Simulation summary

Task: estimate the HSE06, on the structure from r2SCANh, of the electrons alone, at long wavelengths result for Ti3SnO8 in Cmmm, #65.
Answer: refractive index n (HSE06) 2.320 and birefringence at the HSE06 level 0.201

Task: estimate the HSE06, on the structure from r2SCANh, of the electrons alone, at long wavelengths result for SrSnGeO5 in C2/c, #15.
Answer: refractive index n (HSE06) 1.816 and birefringence at the HSE06 level 0.051

Q: What does HSE06, on the structure from r2SCAN, of the electrons alone, at long wavelengths give for orthorhombic scandium molybdate?
A: The refractive index n (HSE06) is 1.731 and the birefringence at the HSE06 level is 0.030.

Q: What does HSE06, on the structure from r2SCAN, of the electrons alone, at long wavelengths give for scheelite-type potassium perrhenate?
A: The refractive index n (HSE06) is 1.610 and the birefringence at the HSE06 level is 0.037.
Measurements on KReO4 (I41/a) find a refractive index of 1.643 (tetragonal, at 589 nm).

Q: What does HSE06, on the structure from r2SCAN, of the electrons alone, at long wavelengths give for Mg2GeO4 (magnesium orthogermanate) in Fd-3m, #227?
A: The refractive index n (HSE06) is 1.760 and the birefringence at the HSE06 level is 0.000.
In experiments on it, the refractive index is 1.769 (powder, at 589 nm, grain immersion in white light).

Q: What does HSE06, on the structure from r2SCANh, of the electrons alone, at long wavelengths give for CdInAsS in R3m, #160?
A: The refractive index n (HSE06) is 2.808 and the birefringence at the HSE06 level is 0.176.

Q: What does HSE06, on the structure from r2SCAN, of the electrons alone, at long wavelengths give for pyrochlore lanthanum stannate?
A: The refractive index n (HSE06) is 1.995 and the birefringence at the HSE06 level is 0.000.

Q: What does HSE06, on the structure from r2SCAN, of the electrons alone, at long wavelengths give for Sr4Ti5Si4O22 in C2/m?
A: The refractive index n (HSE06) is 1.927 and the birefringence at the HSE06 level is 0.154.

Q: What does HSE06, on the structure from r2SCANh, of the electrons alone, at long wavelengths give for NaCaTiTaO6 in Pc, #7?
A: The refractive index n (HSE06) is 2.163 and the birefringence at the HSE06 level is 0.035.

Q: What does HSE06, on the structure from r2SCANh, of the electrons alone, at long wavelengths give for Na2Nb4O11 in R-3c, #167?
A: The refractive index n (HSE06) is 2.249 and the birefringence at the HSE06 level is 0.079.

Q: What does HSE06, on the structure from r2SCANh, of the electrons alone, at long wavelengths give for BiGaO3 in Pcca, #54?
A: The refractive index n (HSE06) is 2.118 and the birefringence at the HSE06 level is 0.113.

Task: estimate the HSE06, on the structure from r2SCAN, of the electrons alone, at long wavelengths result for grossular garnet Ca3Al2Si3O12.
Answer: refractive index n (HSE06) 1.726 and birefringence at the HSE06 level 0.000
When it is measured, the refractive index is 1.74 (grossular garnet, at 589 nm, approximate).